GaIrLi [P63/mmc]; DFT (r2SCAN); cell volume per atom: 13 A^3/atom
GaSiSe3 [P-31m]; r2SCAN+rVV10; cell volume per atom: 23 A^3/atom
Y11RhF36 [P1]; DFT (r2SCAN); cell volume per atom: 12 A^3/atom
α-V2CuO6; r2SCAN+U+rVV10; cell volume per atom: 11 A^3/atom
WSrBa2O6 [C2/m]; r2SCAN+rVV10; cell volume per atom: 16 A^3/atom
Ti3GeO8 [P2/m]; hybrid DFT (HSE06); cell volume per atom: 10 A^3/atom
La4Ge5Si2 [P2/m]; DFT (r2SCAN); cell volume per atom: 24 A^3/atom
Al4NiZnO8 [F-43m]; r2SCAN+U; cell volume per atom: 9 A^3/atom
B1 SrO; r2SCAN+rVV10; cell volume per atom: 17 A^3/atom [measured: volume = 17.19 Å³/atom (298 K, diffraction)]
Ir5Fe3 [Cmmm]; DFT (r2SCAN); cell volume per atom: 14 A^3/atom
hcp Y [P63/mmc], no spin; r2SCAN+rVV10; cell volume per atom: 33 A^3/atom [measured: Y (P63/mmc): volume = 33.01 Å³/atom (diffraction)]
CaRb4Cl6 [R-3c]; r2SCAN+rVV10; cell volume per atom: 32 A^3/atom